Calculated properties

compound  symmetry  system  theory  result  experimental value
BaCaAg4Sn4  Cmmm  -  DFT-HSE06  volume 26.1 Å³ per atom  -
Rh3PdGa2  P2/m  -  DFT-PBEsol  volume 13.7 Å³ per atom  -
Zn2Hg3SeTe4  No. 160  -  PET-OMAD-S (machine-learned potential)  energy of formation -0.23 eV per atom  -
r-BN  R3m  -3% uniaxial strain along [11-20]  GFN1-xTB (tight binding)  volume 9.1 Å³ per atom  unstrained BN (F-43m): volume = 5.91 Å³/atom (diffraction)